Relaxed structures from a DFT study of interstitial Ni in Y3Al5O12 (Ia-3d)

They can include metastable forms and reference structures, such as a clean host or a free molecule. Learned potentials proposed many of the starting structures, and made any amorphous part.

A periodic cell (Al20NiO48Y12, charge +4), relaxed in r2SCAN with forces of up to 0.26 eV/Å left:
81
Lattice="6.0052 6.0052 -6.0052 6.0052 6.0052 6.0052 6.0052 -6.0052 -6.0052" pbc="T T T"
O 11.707 0.593 -10.185
Al 9.076 2.926 -9.055
Al 9.062 -2.872 -9.006
Al 10.523 0.017 -8.995
O 13.238 2.427 -8.616
O 9.375 1.229 -8.387
Al 12.001 3.038 -7.511
O 8.419 3.523 -7.071
O 7.795 -0.365 -6.65
O 11.366 1.808 -6.433
O 12.611 4.243 -6.355
O 6.64 -4.235 -6.333
Al 11.949 0.012 -6.052
Al 8.99 -1.49 -6.02
Al 6.041 -0.017 -6.016
Y 9.02 1.435 -5.985
Y 15.035 4.489 -5.994
Al 17.948 6.065 -5.941
O 7.856 5.612 -5.669
O 6.61 1.778 -5.635
Al 9.205 4.432 -5.634
O 10.199 -0.375 -5.411
O 13.846 6.383 -5.36
O 8.412 -2.593 -4.769
O 14.429 2.529 -4.693
O 9.727 3.197 -4.654
Y 6.045 -2.971 -4.499
Al 6.036 3.029 -4.513
Y 12.029 3.012 -4.492
O 12.216 0.71 -4.336
O 11.546 5.413 -4.297
O 6.423 -0.605 -4.222
O 8.642 1.181 -3.58
O 15.4 4.829 -3.631
O 9.343 7.207 -3.624
O 4.799 2.425 -3.359
O 7.275 3.648 -3.413
O 13.265 8.447 -3.311
Y 4.632 0.073 -3.106
Al 9.001 -2.975 -2.975
Al 7.527 -0.028 -2.97
Y 10.455 0.004 -3.005
Al 10.502 6.018 -3.004
Y 13.504 6.017 -2.995
Al 9.03 2.931 -2.938
Y 7.501 6.081 -2.841
O 4.782 -2.378 -2.659
O 10.825 2.348 -2.557
O 13.261 3.594 -2.635
O 9.381 4.786 -2.412
O 8.653 -1.221 -2.341
O 2.549 1.057 -2.261
O 6.368 0.589 -1.77
O 5.619 5.377 -1.77
O 11.631 6.604 -1.797
Ni 2.322 -0.691 -1.492
Y 6.042 3.031 -1.493
Al 12.056 2.984 -1.479
Y 11.924 8.912 -1.493
O 8.389 2.606 -1.216
O 3.602 3.357 -1.215
O 9.616 8.62 -1.188
O 4.07 -0.464 -0.721
O 10.246 0.357 -0.604
O 7.798 6.369 -0.574
O 11.442 4.222 -0.376
Y 9.095 4.488 -0.146
Al 6.145 0.045 0.017
Al 9.034 1.505 0.004
Al 9.03 7.491 0.019
Y 3.085 1.622 0.121
O 11.459 10.253 0.325
O 5.437 1.788 0.374
O 6.662 4.263 0.427
O 10.218 6.332 0.64
O 9.61 2.689 1.195
Al 6.041 3.026 1.527
Al 7.446 6.195 2.65
O 4.791 3.6 2.65
O 8.625 4.844 2.685
O 6.536 5.407 4.087

A periodic cell (Al20NiO48Y12), relaxed in r2SCAN with forces of up to 0.23 eV/Å left:
81
Lattice="6.0052 6.0052 -6.0052 6.0052 6.0052 6.0052 6.0052 -6.0052 -6.0052" pbc="T T T"
O 11.642 0.58 -10.22
Al 10.515 -0.019 -8.996
Al 8.997 2.981 -8.978
O 13.234 2.418 -8.681
O 9.405 1.227 -8.453
Al 12.028 3.006 -7.513
O 8.376 3.346 -7.19
O 8.215 -0.473 -6.914
O 11.452 1.792 -6.372
O 12.641 4.228 -6.396
O 6.623 -4.193 -6.345
Al 9.366 -1.559 -6.083
Y 8.999 1.437 -5.993
Al 9.014 4.477 -5.994
Y 15.05 4.51 -6.008
Al 12.037 6 -5.991
O 6.532 1.816 -5.699
Ni 7.325 -0.924 -5.356
O 7.803 5.626 -5.404
O 13.829 6.365 -5.399
O 10.367 -0.339 -5.345
O 8.638 -2.625 -4.825
O 14.403 2.653 -4.794
O 9.63 3.348 -4.79
Y 5.87 -3.093 -4.468
Al 6 3.022 -4.52
Y 12.032 3.001 -4.507
O 12.449 0.627 -4.22
O 11.663 5.369 -4.232
O 6.305 -0.877 -3.855
O 8.642 1.224 -3.559
O 15.42 4.758 -3.619
O 9.373 7.211 -3.621
O 4.819 2.35 -3.411
O 7.23 3.604 -3.395
O 13.246 8.394 -3.367
Al 10.501 5.986 -3.068
Y 10.549 0.026 -3.008
Al 3.039 2.978 -3.016
Al 9.03 3.006 -3.006
Y 7.502 6.005 -3.011
Y 13.565 5.989 -3.038
Y 4.507 -0.042 -2.902
Al 7.548 -0.025 -2.925
O 4.723 -2.457 -2.558
O 10.822 2.401 -2.638
O 13.251 3.585 -2.627
O 8.724 -1.215 -2.354
O 2.65 1.209 -2.385
O 9.373 4.794 -2.425
O 11.624 6.64 -1.873
O 5.636 5.39 -1.775
O 6.411 0.643 -1.738
Y 6.062 2.949 -1.52
Al 12.022 3.025 -1.487
Y 12.05 9.087 -1.522
O 3.772 3.255 -1.264
O 8.428 2.64 -1.215
O 9.621 8.62 -1.218
O 4.228 -0.386 -0.585
O 10.25 0.394 -0.599
O 7.793 6.373 -0.639
O 11.287 4.228 -0.397
Al 11.698 6.209 -0.154
Al 0.015 0.012 0.002
Y 3.004 1.494 0.009
Al 9.02 1.501 -0.005
Y 8.961 4.488 0.015
Al 6.057 6.032 -0.001
Al 8.948 7.534 -0.01
O 5.427 1.763 0.403
O 6.634 4.201 0.36
O 11.411 10.248 0.359
O 10.128 6.397 0.641
O 9.596 2.635 1.219
Al 6.038 2.99 1.502
O 8.643 4.777 2.424
O 4.849 3.613 2.65
Al 3.044 3.008 2.992
Al 7.531 6.013 3.009
O 6.396 5.428 4.225

A periodic cell (Al40NiO96Y24, charge +1, atomic moments summing to 1 μB), relaxed in r2SCAN with forces of up to 0.16 eV/Å left:
161
Lattice="0 0 -12.0104 0 12.0104 0 12.0104 0 0" pbc="T T T"
Al 0.009 0 -12.006
Y 2.999 1.501 -12.008
Al 2.998 4.508 -12
Y 9.002 4.517 -11.988
Al 0 6.003 -12.002
Y 2.998 7.506 -12.007
Al 9.008 7.494 -11.993
Al 2.993 10.505 -12.007
Y 9.035 10.493 -11.981
Al 5.98 11.998 -11.989
O 5.392 1.788 -11.635
O 6.595 4.223 -11.645
O 0.601 7.788 -11.632
O 11.403 10.219 -11.635
O 7.795 0.366 -11.41
O 4.217 5.642 -11.411
O 10.224 6.369 -11.386
O 1.784 11.635 -11.397
O 9.616 2.647 -10.802
O 2.388 3.376 -10.792
O 8.397 8.629 -10.784
O 3.602 9.373 -10.794
Al 5.991 3.011 -10.519
Y 12.005 3.006 -10.51
Y 6 9.001 -10.513
Al 12.005 9.002 -10.502
O 11.655 0.602 -10.233
O 0.362 5.397 -10.214
O 6.37 6.62 -10.228
O 5.631 11.39 -10.238
O 3.364 1.21 -9.628
O 8.628 4.801 -9.614
O 2.623 7.224 -9.61
O 9.369 10.784 -9.618
O 7.212 2.41 -9.39
O 4.776 3.62 -9.391
O 10.787 8.405 -9.364
O 1.206 9.615 -9.372
Al 8.995 3.029 -9.05
Al 10.524 11.98 -9.053
Y 7.495 0.003 -9.038
Al 2.997 3.002 -9.017
Al 1.493 6.01 -9.004
Y 4.491 6.025 -9.018
Al 7.501 6.024 -9.012
Y 10.506 6.004 -9
Al 2.993 9.009 -9.009
Al 8.998 9.009 -8.994
Y 1.501 12.006 -9.004
Al 4.486 11.995 -9.038
O 1.224 2.399 -8.654
O 10.79 3.602 -8.619
O 4.786 8.409 -8.64
O 7.215 9.627 -8.637
O 9.402 1.222 -8.497
O 2.626 4.794 -8.402
O 8.637 7.225 -8.39
O 3.368 10.787 -8.404
O 5.622 0.575 -7.838
O 6.367 5.421 -7.801
O 0.355 6.607 -7.786
O 11.621 11.41 -7.788
Y 5.984 3.066 -7.551
Al 0.044 3.031 -7.523
Al 6.002 9.01 -7.515
Y 12.002 9.009 -7.504
O 3.602 2.631 -7.23
O 8.387 3.366 -7.232
O 2.377 8.643 -7.222
O 9.585 9.396 -7.203
O 1.793 0.355 -6.615
O 10.204 5.617 -6.584
O 4.197 6.414 -6.636
O 7.802 11.729 -6.612
O 11.499 1.78 -6.4
O 0.608 4.229 -6.369
O 6.611 7.799 -6.379
O 5.423 10.222 -6.361
Y 9.287 1.5 -6.284
Al 5.93 12.001 -6.085
Al 3.003 1.497 -6.011
Y 2.971 4.52 -6.035
Al 8.985 4.479 -5.976
Al 5.983 6.045 -6.023
Al 11.995 6.003 -5.997
Al 2.983 7.518 -6.006
Y 9.006 7.506 -6.005
Y 2.979 10.496 -6
Al 8.978 10.533 -5.983
Al 0.042 11.983 -5.993
O 6.206 1.861 -5.72
O 5.319 4.321 -5.675
O 11.391 7.787 -5.635
O 0.606 10.211 -5.626
O 4.178 0.316 -5.389
O 7.772 5.625 -5.387
O 1.774 6.383 -5.396
O 10.235 11.646 -5.385
O 2.401 2.636 -4.793
O 9.618 3.285 -4.8
O 3.607 8.639 -4.789
O 8.389 9.386 -4.771
Ni 7.455 1.511 -4.453
Y 0.03 2.998 -4.493
Al 5.776 3.14 -4.512
Al 0.003 8.988 -4.5
Y 6.009 8.989 -4.504
O 0.382 0.591 -4.21
O 11.639 5.385 -4.213
O 5.634 6.635 -4.218
O 6.468 11.51 -4.201
O 3.38 4.797 -3.611
O 9.381 7.213 -3.609
O 2.637 10.788 -3.593
O 7.203 3.497 -3.471
O 1.219 8.391 -3.369
O 10.803 9.592 -3.366
O 4.726 2.422 -3.329
O 8.723 1.14 -3.21
Y 4.494 0.013 -3.004
Al 2.98 3.014 -2.977
Y 1.504 6.011 -2.999
Al 4.504 6.017 -3.002
Y 7.506 6.024 -3.008
Al 10.516 6.002 -3.001
Al 3.005 9.009 -2.999
Al 9.024 8.968 -2.981
Y 10.554 11.945 -2.982
Al 1.511 12.001 -2.989
Al 9.091 3.011 -2.928
Al 7.513 11.874 -2.781
O 4.815 9.633 -2.651
O 10.841 2.426 -2.62
O 1.23 3.623 -2.628
O 7.22 8.378 -2.632
O 2.625 1.213 -2.389
O 9.361 4.79 -2.422
O 3.38 7.228 -2.394
O 8.676 10.693 -2.319
O 5.654 5.379 -1.814
O 11.641 6.603 -1.784
O 0.383 11.391 -1.774
O 6.332 0.581 -1.726
Al 0.031 3.017 -1.484
Y 6.007 2.989 -1.493
Y 0.01 8.987 -1.49
Al 6.004 8.995 -1.502
O 8.392 2.685 -1.178
O 3.602 3.377 -1.199
O 9.637 8.6 -1.196
O 2.402 9.37 -1.215
O 10.232 0.371 -0.6
O 1.785 5.639 -0.6
O 7.79 6.373 -0.605
O 4.202 11.635 -0.601
O 0.619 1.791 -0.362
O 11.405 4.224 -0.367
O 5.396 7.784 -0.378
O 6.612 10.215 -0.378
Al 9.012 1.505 -0.002
Al 6.001 6.003 -0.003

A periodic cell (Al40NiO96Y24, charge +1, atomic moments summing to 0.9 μB), relaxed in r2SCAN with forces of up to 0.10 eV/Å left:
161
Lattice="0 0 -12.0104 0 12.0104 0 12.0104 0 0" pbc="T T T"
Al 6.009 12.005 -12.009
O 0.626 7.824 -11.676
O 11.389 10.19 -11.686
O 5.402 1.788 -11.632
O 6.612 4.217 -11.632
O 7.785 0.356 -11.396
O 4.256 5.675 -11.41
O 10.224 6.39 -11.416
O 1.791 11.655 -11.416
O 2.605 3.41 -10.808
O 8.382 8.61 -10.801
O 3.609 9.389 -10.8
O 9.505 2.614 -10.749
Y 0.449 3.447 -10.657
Al 5.997 3.008 -10.503
Y 5.999 9.009 -10.509
Al 12.007 9.012 -10.523
O 11.572 0.279 -10.207
O 0.394 5.587 -10.233
O 6.375 6.621 -10.216
O 5.621 11.405 -10.22
O 3.369 1.216 -9.601
Ni 10.997 1.943 -9.59
O 8.624 4.82 -9.61
O 2.661 7.247 -9.612
O 9.3 10.71 -9.62
O 10.796 8.405 -9.377
O 1.212 9.607 -9.384
O 7.19 2.395 -9.347
O 4.815 3.622 -9.343
Al 3.073 2.994 -8.986
Al 8.873 3.083 -8.993
Y 4.514 6.015 -9.004
Al 7.492 6.028 -8.995
Al 1.527 6.086 -8.967
Y 10.5 6.058 -9.005
Al 3.01 9.016 -9.008
Al 8.972 8.974 -9.006
Y 1.502 11.98 -9.009
Al 4.496 12.006 -9
Y 7.473 11.982 -9.001
Al 10.453 11.77 -8.898
O 1.197 2.404 -8.698
O 10.809 3.652 -8.665
O 4.782 8.403 -8.634
O 7.197 9.593 -8.631
O 9.368 1.115 -8.37
O 2.606 4.79 -8.431
O 8.638 7.222 -8.386
O 3.362 10.793 -8.401
O 5.624 0.604 -7.785
O 6.377 5.402 -7.783
O 0.363 6.623 -7.772
O 11.665 11.333 -7.734
Al 0.024 3.022 -7.503
Y 5.989 2.999 -7.477
Y 0.018 8.993 -7.486
Al 5.99 9.001 -7.496
O 3.595 2.639 -7.213
O 8.409 3.37 -7.219
O 2.396 8.633 -7.218
O 9.608 9.384 -7.221
O 1.786 0.375 -6.618
O 10.227 5.632 -6.618
O 4.213 6.369 -6.613
O 7.782 11.63 -6.601
O 11.417 1.792 -6.393
O 0.62 4.226 -6.374
O 6.608 7.789 -6.369
O 5.39 10.221 -6.368
Al 3 1.498 -5.997
Y 9.004 1.487 -5.988
Y 3.009 4.511 -5.986
Al 9.016 4.505 -5.997
Al 6.006 6.006 -5.999
Al 12.008 6.008 -5.993
Al 3.008 7.508 -5.999
Y 9.005 7.509 -5.989
Y 3.003 10.507 -5.992
Al 9.001 10.504 -5.993
Al 0.011 12.002 -5.985
Al 6.003 12.004 -5.997
O 6.618 1.785 -5.632
O 5.401 4.215 -5.627
O 11.399 7.79 -5.626
O 0.625 10.216 -5.615
O 4.218 0.371 -5.398
O 7.797 5.631 -5.399
O 1.79 6.375 -5.397
O 10.222 11.641 -5.398
O 2.396 2.634 -4.789
O 9.618 3.366 -4.793
O 3.614 8.636 -4.786
O 8.401 9.374 -4.783
Y 0.001 2.998 -4.503
Al 6.012 2.999 -4.498
Al 0.005 9.003 -4.498
Y 6.005 9.007 -4.499
O 0.371 0.612 -4.219
O 11.644 5.392 -4.219
O 5.638 6.608 -4.218
O 6.376 11.405 -4.212
O 8.639 1.215 -3.602
O 3.372 4.792 -3.61
O 9.376 7.219 -3.613
O 2.637 10.8 -3.607
O 4.797 2.389 -3.376
O 7.228 3.607 -3.37
O 1.227 8.4 -3.377
O 10.797 9.618 -3.374
Al 1.508 0.008 -3.008
Y 10.505 0 -3.005
Al 3.009 2.998 -3.013
Al 9.011 3.004 -3.004
Y 1.508 6.01 -3.017
Al 4.509 6.007 -3.003
Y 7.507 6.006 -3.006
Al 10.51 6.008 -3.013
Al 3.008 9.01 -3.003
Al 9.006 9.007 -3.001
Y 4.51 12.008 -3.006
Al 7.508 12.008 -2.997
O 10.793 2.39 -2.631
O 1.216 3.599 -2.629
O 7.222 8.4 -2.632
O 4.793 9.614 -2.632
O 2.637 1.219 -2.391
O 9.383 4.792 -2.401
O 3.373 7.215 -2.389
O 8.643 10.797 -2.393
O 6.381 0.611 -1.781
O 5.637 5.398 -1.786
O 11.65 6.64 -1.813
O 0.371 11.439 -1.787
Y 6.021 2.998 -1.505
Al 11.997 2.998 -1.506
Y 0.008 9.028 -1.521
Al 6.011 9.014 -1.502
O 8.413 2.64 -1.209
O 3.642 3.367 -1.247
O 9.605 8.632 -1.225
O 2.403 9.389 -1.224
O 10.226 0.383 -0.595
O 1.798 5.608 -0.582
O 7.797 6.358 -0.611
O 4.225 11.643 -0.608
O 11.4 4.279 -0.414
O 5.412 7.801 -0.372
O 6.612 10.226 -0.368
O 0.625 1.85 -0.3
Al 3.113 4.54 -0.065
Al 11.994 6.104 -0.053
Y 3.04 1.488 -0.022
Al 8.983 1.487 -0.005
Y 9.011 4.509 -0.01
Al 6.022 6.019 -0.002
Y 3.012 7.528 -0.006
Al 8.996 7.506 -0.015
Al 3.004 10.515 -0.006
Y 9.003 10.493 -0.005
Al 12.007 11.995 -0.011

A periodic cell (Al20NiO48Y12, charge +1, atomic moments summing to 1 μB), relaxed in r2SCAN with forces of up to 0.22 eV/Å left:
81
Lattice="6.0052 6.0052 -6.0052 6.0052 6.0052 6.0052 6.0052 -6.0052 -6.0052" pbc="T T T"
O 11.628 0.573 -10.232
Al 9.258 2.62 -9.166
Al 10.546 -0.115 -9.029
O 13.221 2.388 -8.658
O 9.396 1.06 -8.381
Al 12.002 2.98 -7.529
O 8.199 3.283 -6.934
O 7.783 -0.407 -6.601
O 6.626 -4.202 -6.364
O 11.348 1.782 -6.429
O 12.607 4.198 -6.402
Al 9.021 -1.514 -6.003
Al 6.004 -0.056 -5.981
Al 11.981 0 -6.034
Y 15.001 4.473 -6.006
Al 12.005 5.985 -6.017
Y 8.971 1.454 -5.912
Al 8.986 4.49 -5.905
O 6.575 1.685 -5.562
O 10.221 -0.391 -5.387
O 7.796 5.665 -5.361
O 13.807 6.347 -5.405
O 8.428 -2.649 -4.788
O 14.394 2.577 -4.764
O 9.641 3.35 -4.738
Y 6.084 -3.001 -4.545
Al 6.03 2.987 -4.505
Y 11.945 3.026 -4.532
O 12.257 0.742 -4.286
O 6.365 -0.667 -4.191
O 11.637 5.387 -4.23
O 15.39 4.738 -3.651
O 8.639 1.181 -3.586
O 9.389 7.211 -3.597
O 4.808 2.4 -3.376
O 7.238 3.595 -3.383
O 13.292 8.386 -3.369
Y 4.492 0.027 -3.043
Al 7.499 -0.034 -2.989
Y 10.514 -0.037 -2.997
Al 3.041 3.02 -2.997
Al 9.007 2.98 -2.98
Y 13.5 5.886 -2.992
Y 7.51 6.001 -3.002
Al 10.5 5.976 -3.018
Al 9 8.989 -3.005
O 4.754 -2.476 -2.683
O 10.781 2.384 -2.601
O 13.215 3.59 -2.645
O 8.638 -1.245 -2.393
O 9.37 4.779 -2.394
O 2.695 1.318 -2.334
O 6.356 0.581 -1.79
O 5.657 5.35 -1.796
O 11.651 6.548 -1.803
Y 6.02 2.985 -1.496
Al 12.002 2.997 -1.498
Y 11.852 8.77 -1.425
O 8.382 2.608 -1.223
O 3.641 3.4 -1.216
O 9.564 8.604 -1.208
O 4.191 -0.426 -0.609
O 10.238 0.311 -0.634
O 7.763 6.368 -0.619
O 11.403 4.207 -0.368
Al 9.01 1.444 -0.069
Y 9.004 4.508 -0.052
Al 0.025 0.001 -0.015
Y 3.028 1.496 -0.001
Al 8.979 7.47 0.013
O 11.439 10.182 0.314
O 5.41 1.764 0.382
O 6.591 4.213 0.379
O 10.247 6.372 0.547
O 9.658 2.578 1.127
Al 6.009 2.995 1.507
O 8.55 5.194 2.113
O 4.81 3.569 2.677
Al 7.477 6.396 2.877
Ni 7.797 4.135 3.468
O 6.486 5.594 4.157

A periodic cell (Al20NiO48Y12, charge +3, atomic moments summing to 1 μB), relaxed in r2SCAN with forces of up to 0.47 eV/Å left:
81
Lattice="6.0052 6.0052 -6.0052 6.0052 6.0052 6.0052 6.0052 -6.0052 -6.0052" pbc="T T T"
O 11.567 0.694 -10.341
Al 10.498 0.022 -9.034
Al 9.013 2.99 -8.989
O 13.329 2.389 -8.599
O 9.371 1.211 -8.392
Al 12.016 2.955 -7.527
O 8.444 3.391 -7.243
O 7.74 -0.442 -6.538
O 6.564 -4.27 -6.385
O 11.405 1.771 -6.397
O 12.6 4.174 -6.408
Al 9.09 -1.48 -6.054
Al 6.062 0.225 -5.971
Y 9.046 1.513 -6.013
Al 9.051 4.494 -6.014
Y 15.02 4.457 -5.978
Al 6.161 5.855 -6.034
Al 11.976 5.93 -6.002
O 6.674 1.887 -5.664
O 10.261 -0.344 -5.435
O 7.856 5.652 -5.392
O 13.696 6.229 -5.37
O 8.613 -2.624 -4.784
O 14.439 2.609 -4.797
O 9.634 3.368 -4.806
Al 6.021 3.044 -4.508
Y 12.028 2.99 -4.543
Y 6.54 -2.557 -4.319
O 6.428 -0.424 -4.218
O 12.417 0.601 -4.24
O 11.612 5.355 -4.213
O 8.684 1.252 -3.62
O 15.408 4.786 -3.63
O 9.44 7.219 -3.585
O 4.81 2.378 -3.41
O 7.231 3.665 -3.404
O 13.228 8.388 -3.382
Y 10.541 -0.002 -3.093
Y 4.502 0.02 -2.995
Al 7.564 0.1 -2.951
Al 3.028 2.994 -3.021
Al 9.021 3.03 -3.038
Y 7.565 6.007 -2.994
Al 10.534 5.976 -2.979
Y 13.513 5.977 -3.024
Al 9.154 8.981 -2.939
O 4.875 -2.438 -2.764
O 10.813 2.381 -2.664
O 13.257 3.619 -2.637
O 8.652 -1.197 -2.41
O 2.636 1.215 -2.374
O 9.397 4.781 -2.36
O 5.67 5.448 -1.858
O 11.677 6.537 -1.751
O 6.411 0.625 -1.749
Al 12.049 2.972 -1.594
Y 5.983 3.05 -1.544
Y 12.068 9.04 -1.538
O 8.314 2.663 -1.283
O 3.639 3.368 -1.244
O 9.704 8.635 -1.189
O 4.244 -0.391 -0.647
O 10.122 0.482 -0.561
O 7.818 6.383 -0.618
O 11.195 3.756 -0.191
Al 8.619 1.423 -0.13
Y 3.157 1.489 0.02
Y 8.923 4.51 0.006
Al 6.031 6.025 -0.029
Al 9.057 7.487 -0.007
O 6.602 4.225 0.342
O 5.425 1.782 0.358
Ni 10.895 1.986 0.384
O 11.419 10.251 0.354
O 10.278 6.321 0.564
O 9.327 2.455 1.167
Al 6.017 3.008 1.488
O 8.67 4.771 2.381
O 4.848 3.637 2.65
Al 7.534 5.999 2.981
O 6.384 5.412 4.209

A periodic cell (Al20NiO48Y12, charge +4), relaxed in HSE06 with forces of up to 0.16 eV/Å left:
81
Lattice="6.0052 6.0052 -6.0052 6.0052 6.0052 6.0052 6.0052 -6.0052 -6.0052" pbc="T T T"
O 11.481 0.8 -10.133
Al 10.826 -0.788 -9.69
O 13.065 2.197 -8.601
O 10.848 3.268 -8.63
O 9.406 1.241 -8.362
Ni 11.186 1.38 -8.399
O 11.556 -0.401 -8.05
Al 12.177 3.203 -7.456
O 8.384 3.375 -7.225
O 7.792 -0.36 -6.591
O 11.389 1.792 -6.582
O 6.608 -4.189 -6.375
O 12.662 4.289 -6.284
Al 9.042 -1.488 -6.043
Y 8.941 1.504 -5.961
Al 9.016 4.511 -6.021
Y 14.925 4.509 -6.048
Al 12.011 6.047 -5.957
O 6.611 1.823 -5.659
O 10.259 -0.33 -5.455
O 7.786 5.678 -5.41
O 13.813 6.418 -5.407
O 5.405 4.409 -5.243
O 8.434 -2.631 -4.788
O 14.351 2.595 -4.83
O 9.618 3.364 -4.8
Y 6.075 -2.887 -4.605
Al 6.098 2.939 -4.457
Y 12.009 3.031 -4.451
O 6.317 -0.616 -4.202
O 12.365 0.608 -4.225
O 11.685 5.406 -4.202
O 15.226 4.701 -3.703
O 8.616 1.201 -3.617
O 9.419 7.24 -3.593
O 4.81 2.457 -3.359
O 13.224 8.412 -3.371
O 7.231 3.643 -3.311
Y 4.477 0.146 -3.063
Al 7.488 -0.011 -3.019
Y 10.487 0.003 -3.024
Al 9.05 2.99 -2.988
Al 14.93 2.971 -3.006
Y 7.683 5.957 -3.036
Al 10.578 6.025 -2.995
Y 13.563 6.001 -3.008
O 10.801 2.358 -2.648
O 13.186 3.603 -2.645
O 8.562 -1.283 -2.421
O 2.606 1.227 -2.4
O 9.445 4.795 -2.406
O 6.359 0.597 -1.8
O 11.692 6.659 -1.798
Y 6.091 2.852 -1.469
Al 11.984 3.011 -1.519
Y 12.049 8.989 -1.538
O 8.445 2.623 -1.223
O 3.629 3.377 -1.246
O 9.626 8.675 -1.228
O 4.238 -0.387 -0.642
O 10.253 0.327 -0.589
O 7.771 6.342 -0.634
O 11.401 4.24 -0.403
Al 12.078 0.069 -0.146
Y 3.045 1.519 -0.024
Al 9.054 1.51 0.015
Y 9.045 4.503 -0.024
Al 12 6.017 -0.043
Al 8.994 7.503 -0.038
Al 6.051 5.965 0.073
O 6.59 4.203 0.292
O 5.39 1.785 0.386
O 10.227 6.401 0.577
O 9.607 2.689 1.209
Al 6.021 3.012 1.48
O 8.698 4.816 2.422
O 4.841 3.655 2.62
Al 3.143 3.02 2.949
Al 8.938 3.04 2.964
Al 7.507 5.999 2.992
O 6.369 5.366 4.204

A periodic cell (Al20NiO48Y12, charge +3, net moment 1 μB), relaxed in HSE06 with forces of up to 0.21 eV/Å left:
81
Lattice="6.0052 6.0052 -6.0052 6.0052 6.0052 6.0052 6.0052 -6.0052 -6.0052" pbc="T T T"
O 11.52 0.697 -10.15
Al 10.855 -0.875 -9.65
O 13.024 2.23 -8.608
O 9.404 1.285 -8.373
Ni 11.205 1.319 -8.414
Al 12.087 3.252 -7.487
O 8.384 3.406 -7.219
O 7.799 -0.361 -6.613
O 11.365 1.807 -6.607
O 6.601 -4.183 -6.359
O 12.653 4.289 -6.288
Al 9.03 -1.491 -6.043
Y 8.965 1.507 -5.997
Al 9.017 4.518 -6.001
Y 14.916 4.507 -6.043
O 6.629 1.811 -5.688
O 10.261 -0.342 -5.476
O 7.782 5.671 -5.394
O 13.811 6.425 -5.402
O 5.408 4.359 -5.26
O 8.426 -2.62 -4.777
O 14.351 2.59 -4.827
O 9.643 3.359 -4.808
Y 6.052 -2.867 -4.58
Al 6.107 2.897 -4.468
Y 12.012 3.021 -4.46
O 6.348 -0.575 -4.237
O 12.351 0.611 -4.236
O 11.689 5.419 -4.2
O 15.23 4.697 -3.698
O 8.639 1.194 -3.624
O 9.408 7.243 -3.583
O 4.813 2.468 -3.36
O 7.276 3.582 -3.356
O 13.231 8.427 -3.362
Y 4.477 0.048 -3.028
Al 7.492 0.004 -3.021
Y 10.488 -0.002 -3.019
Al 9.055 2.979 -2.995
Al 14.934 2.954 -3.008
Y 7.665 5.935 -3.032
Al 10.577 6.03 -2.995
Y 13.583 6.025 -3.004
O 4.821 -2.405 -2.647
O 10.803 2.354 -2.641
O 13.189 3.587 -2.646
O 8.563 -1.271 -2.42
O 2.617 1.208 -2.4
O 9.447 4.793 -2.413
O 5.63 5.371 -2.023
O 6.361 0.601 -1.799
O 11.69 6.666 -1.8
Y 6.07 2.915 -1.475
Al 11.988 3.008 -1.514
Y 12.052 9.011 -1.533
O 8.448 2.628 -1.216
O 3.598 3.361 -1.239
O 9.619 8.675 -1.224
O 4.23 -0.361 -0.598
O 10.239 0.322 -0.588
O 7.769 6.349 -0.64
O 11.403 4.245 -0.405
Al 12.055 0.077 -0.093
Al 6.006 0.057 0.049
Y 3.03 1.522 -0.014
Al 9.055 1.511 0.02
Y 9.04 4.506 -0.017
Al 6.047 5.947 0.043
Al 12.006 6.021 -0.047
Al 8.994 7.501 -0.035
O 6.614 4.205 0.323
O 5.392 1.803 0.383
O 10.225 6.397 0.578
O 9.638 2.682 1.215
Al 6.026 3.015 1.49
O 8.638 4.816 2.384
O 4.833 3.651 2.625
Al 3.118 3.021 2.962
Al 8.97 3.066 2.979
Al 7.492 6.01 2.987
O 6.363 5.389 4.223

A periodic cell (Al20NiO48Y12, charge +2, net moment 2 μB), relaxed in HSE06:
81
Lattice="6.0052 6.0052 -6.0052 6.0052 6.0052 6.0052 6.0052 -6.0052 -6.0052" pbc="T T T"
O 11.64 0.64 -10.232
Al 10.908 -0.896 -9.707
O 13.242 2.388 -8.642
Ni 11.048 1.229 -8.395
O 9.195 1.32 -8.312
Al 12.141 3.147 -7.491
O 8.345 3.45 -7.201
O 7.782 -0.387 -6.592
O 11.467 1.785 -6.498
O 6.625 -4.171 -6.383
O 12.648 4.282 -6.326
Y 14.911 4.511 -6.054
Al 9.038 -1.487 -6.047
Y 8.948 1.517 -6.019
Al 9.025 4.532 -5.999
O 6.627 1.78 -5.696
O 10.258 -0.329 -5.479
O 7.813 5.687 -5.396
O 13.799 6.422 -5.409
O 5.415 4.307 -5.304
O 8.436 -2.613 -4.803
O 14.357 2.595 -4.828
O 9.643 3.364 -4.815
Y 6.06 -2.914 -4.553
Al 6.115 2.869 -4.48
Y 11.999 3.02 -4.488
O 6.343 -0.597 -4.211
O 12.37 0.601 -4.203
O 11.674 5.413 -4.225
O 15.263 4.715 -3.714
O 8.632 1.208 -3.625
O 9.431 7.242 -3.601
O 4.815 2.454 -3.372
O 7.272 3.584 -3.375
O 13.17 8.47 -3.378
Y 4.489 0.032 -3.007
Al 7.496 0.011 -3.013
Y 10.487 0.008 -3.006
Al 9.049 2.99 -3.003
Al 14.943 2.963 -3.018
Y 7.658 5.989 -3.026
Al 10.574 6.022 -3.009
Y 13.574 6.02 -2.999
O 13.197 3.598 -2.657
O 4.824 -2.525 -2.618
O 10.802 2.372 -2.644
O 8.604 -1.216 -2.401
O 2.631 1.211 -2.404
O 9.435 4.796 -2.418
O 5.625 5.329 -2.057
O 6.364 0.622 -1.801
O 11.68 6.637 -1.798
Y 6.058 2.954 -1.486
Al 11.997 3.019 -1.52
Y 12.022 9.016 -1.535
O 3.604 3.37 -1.254
O 8.443 2.639 -1.213
O 9.648 8.679 -1.203
O 4.238 -0.356 -0.62
O 10.239 0.334 -0.574
O 7.789 6.352 -0.643
O 11.393 4.227 -0.387
Al 12.068 0.096 -0.062
Al 6.008 0.054 0.029
Y 3.039 1.532 -0.014
Al 9.041 1.512 0.02
Y 9.036 4.499 -0.002
Al 12.006 5.996 -0.039
Al 9.011 7.504 -0.027
Al 6.053 5.997 0.068
O 6.597 4.233 0.325
O 5.387 1.819 0.364
O 10.227 6.385 0.591
O 9.619 2.661 1.231
Al 5.974 3.046 1.484
O 8.653 4.811 2.405
O 4.787 3.669 2.63
Al 3.042 3.022 2.98
Al 8.925 3.043 3.004
Al 7.5 6.001 3.017
O 6.355 5.397 4.241
